When CaAl2 (Fd-3m) is measured, the bulk modulus is 47 GPa. Calculations on C15 CaAl$_2$ [Fd-3m, No. 227] with PET-MAD, Reuss's bound at 300 K, on a structure that the potential relaxed and DFT didn't yield a B$_0$ of 53 GPa. Calculations on SrIn$_2$As$_2$ [P6$_3$/mmc, No. 194] with B3LYP yield a B$_0$ of 44 GPa. In the lab, Tl6SeI4 (P4/mnc) shows a volume of 37.04 Å³/atom (diffraction). With r²SCAN+rVV10, we obtain for thallium selenoiodide [P4/mnc, No. 128] a mean atomic volume of 37 Å³/atom. With r²SCAN, we obtain for manganese dibromide [P-3m1, No. 164] a mean atomic volume of 28 Å³/atom. When BaS (Fm-3m) is measured, the electronic permittivity is 4.5 (rock-salt). Calculations on rock-salt barium sulphide [Fm-3m, No. 225] with r²SCAN+D3 yield an electronic part of the relative permittivity (ε$_{el}$) of 4.41. Calculations on Ba3ZnSb2O9 [P63/mmc] with PBE+D3 (remark: of the electrons alone, at long wavelengths) yield a refractive index of 2.09 and an optical birefringence of 0.0405. In the lab, Ca3Al2Si3O12 (Ia-3d) shows a refractive index of 1.734 (grossular, at 589 nm, synthetic). With HSE, we obtain for Ca3Al2Si3O12 [Ia-3d] (remark: of the electrons alone, at long wavelengths) a refractive index of 1.72 and an optical birefringence of 0.000. In experiments on GdMnO3 (Pnma), a = 5.866, b = 7.431, c = 5.318 Å (diffraction, on the paper's own axes). With vdW-DF2, we obtain for GdMnO3 [Pnma] a lattice constant a of 6.133 angstrom, a unit cell dimension b of 7.518 angstrom and a c-axis length of 5.442 angstrom. Calculations on tungsten(VI) oxytetrachloride [I4, No. 79] with B3LYP (remark: it relaxed far from the starting structure) yield a computed direct band gap of 3.44 eV. Measurements on Cr3Si (Pm-3n) find a volume of 11.81 Å³/atom (diffraction). Calculations on A15 trichromium silicide with vdW-DF3-opt2 yield a mean atomic volume of 11 Å³/atom. Experiment gives IrS2 (Pnma) a formation enthalpy of -138 kJ/mol, or -0.4768 eV/atom. Calculations on IrS2 [Pnma] with r²SCAN+rVV10, corrected for spin-orbit coupling yield a formation enthalpy of -0.5 eV atom⁻¹. With r²SCAN, we obtain for L21 Ni$_2$TiGa a magnetic moment of 0.0 μB/atom. With r²SCANh, we obtain for Na$_2$ZnGe$_2$S$_6$ [Cc, No. 9] a lattice constant a of 7.306 angstrom, a unit cell dimension b of 12.369 angstrom, a c-axis length of 11.526 angstrom and a crystallographic angle β of 100.66 deg. Measurements on CaCO3 (R-3c) find an electronic permittivity of 2.63 (in the basal plane, infrared reflectance). Calculations on calcite (calcium carbonate) with B3LYP yield an electronic part of the relative permittivity (ε$_{el}$) of 2.52. In experiments on BaClF (P4/nmm), the C11 is 71.9 GPa (sound velocities), the C12 is 28.2 GPa (sound velocities) and the C13 is 31.9 GPa (sound velocities). Calculations on PbFCl-type barium fluoride chloride with BLYP yield an isotropic modulus of rigidity of 16.6 GPa, an isotropic Young's modulus of 43.5 GPa, an orientation-averaged Poisson's ratio of 0.307, a second-order elastic constant C$_{11}$ of 63.5 GPa, a second-order elastic constant C$_{12}$ of 20.3 GPa and a second-order elastic constant C$_{13}$ of 29.5 GPa. Measurements on YAl2 (Fd-3m) find a = 7.857 Å. Calculations on YAl2 [Fd-3m] with vdW-DF2 yield a lattice constant a of 7.939 angstrom. In the lab, AlSb (F-43m) shows a shear modulus of 31.9 GPa, a Young's modulus of 79.4 GPa (zincblende, isotropic polycrystal average), a Poisson's ratio of 0.268 (isotropic average of measured elastic constants), a C11 of 89.39 GPa (sphalerite, 300 K, ultrasonic wave propagation) and a C12 of 43.4 GPa (cubic). Calculations on zinc-blende aluminum antimonide with LAK yield an isotropic modulus of rigidity of 33.7 GPa, an isotropic Young's modulus of 83.2 GPa, an orientation-averaged Poisson's ratio of 0.234, a second-order elastic constant C$_{11}$ of 84.3 GPa, a second-order elastic constant C$_{12}$ of 36.1 GPa and a second-order elastic constant C$_{13}$ of 36.1 GPa. Calculations on cubic tricobalt tetraoxide with r²SCAN yield a second-order elastic constant C$_{44}$ of 112 GPa and a second-order elastic constant C$_{66}$ of 112 GPa. With r²SCAN+rVV10, we obtain for NaV$_2$O$_4$ [C2/c, No. 15] a cohesive energy per atom of 5.75 eV atom⁻¹. Calculations on hexagonal Laves phase TaFe$_2$ with r²SCAN+D3 yield a μ$_{spin}$(Ta) of 0.26 Bohr magnetons and a μ$_{spin}$(Fe) of 2.51 Bohr magnetons. Measurements on CoI2 (P-3m1) find a formation enthalpy of -22.2 kcal/mol (298 K). Calculations on CdI2-type cobalt diiodide with AM05 (remark: it relaxed far from the starting structure) yield a formation enthalpy of 0.0 eV atom⁻¹. With r²SCAN0, we obtain for EuZnGeS$_4$ [Fddd, No. 70] a formation enthalpy of -1.2 eV atom⁻¹. Calculations on phosphorus pentaselenide [P2$_1$/c, No. 14] with BEEF-vdW yield a formation enthalpy of 0.0 eV atom⁻¹. When FePS3 (C2/m) is measured, a = 5.943, b = 10.299, c = 6.716 Å (ambient monoclinic (HP 0), 300 K, synchrotron powder XRD, on the paper's own axes). Calculations on iron phosphorus trisulfide [C2/m, No. 12] with PBE0 yield a lattice constant a of 5.962 angstrom, a unit cell dimension b of 10.355 angstrom, a c-axis length of 7.552 angstrom and a crystallographic angle β of 105.51 deg. When MnSn2 (I4/mcm) is measured, the volume is 19.94 Å³/atom (157 K, diffraction). Calculations on manganese distannide [I4/mcm, No. 140] with r²SCAN+rVV10 yield a mean atomic volume of 21 Å³/atom. Measurements on CuN3 (I41/a) find a band gap of 4.17 eV. With r²SCANh, we obtain for CuN3 [I41/a] a computed band gap E$_g$ of 2.3 eV. As measured, PbCrO4 (P21/c) has a band gap of 2.3 eV. With DD-RSH-CAM with spin-orbit coupling, we obtain for PbCrO4 [P21/c] (on the r2SCAN structure) a computed direct band gap of 3.76 eV. Calculations on PbHfO3 [Pbam] with vdW-DF3-opt2 yield a second-order elastic constant C$_{33}$ of 260 GPa, a second-order elastic constant C$_{44}$ of 73.1 GPa and a second-order elastic constant C$_{66}$ of 85.3 GPa. When CaTa2O6 (Pnma) is measured, the volume is 12.41 Å³/atom (diffraction). With revPBE, we obtain for CaTa2O6 [Pnma] a mean atomic volume of 13 Å³/atom. As measured, La2Ti2O7 (P21) has a volume of 12.65 Å³/atom (diffraction). Calculations on lanthanum dititanate [P2$_1$, No. 4] with revPBE yield a mean atomic volume of 13 Å³/atom. In the lab, GaAsO4 (P3121) shows a = 4.997, c = 11.386 Å (experimental value quoted from Cambon et al.). With revPBE+D3, we obtain for alpha-quartz-type GaAsO4 [P3121] a lattice constant a of 4.979 angstrom and a c-axis length of 11.545 angstrom. Calculations on dwornikite (NiSO$_4$·H$_2$O) with vdW-DF2 yield a formation enthalpy of -1.1 eV atom⁻¹.